Computed values

According to HSE06+D3, lanthanum oxide iodide (LaOI) [P4/nmm] has a formation enthalpy of -3.02 eV/atom.
At the r²SCAN level, MgCdSeS [P3m1] shows a cell volume per atom of 25.7 Å³/atom.
According to HSE06, on the structure from r2SCAN+U, of the electrons alone, at long wavelengths, gadolinium tungstate (Gd2W3O12) [Pbcn] has an optical birefringence of 0.019 and a n of 1.609.
At the r2SCAN, from the optical spectrum level, Ta25Ba4O40 [P2/m] shows an intraband plasma frequency of 1.99 eV.
According to r²SCAN, the Rh2ErSi2 (001) surface [I4/mmm] has a workfunction of 2.94 eV.
At the r²SCAN level, the AlCu2 (10-12) surface [P63/mmc] shows an E_surf of 1.47 J/m².
At the r2SCAN+rVV10 level, monoclinic indium digermanate shows a density of 5.70 g cm⁻³, a ΔE vs. competing phases of 41 meV/atom and a cohesive energy of the solid of 4.88 eV/atom.
According to r²SCAN, TmAu2 [I4/mmm] has a cell volume per atom of 20.0 Å³/atom. As measured, TmAu2 (I4/mmm) has a volume of 19.69 Å³/atom (diffraction).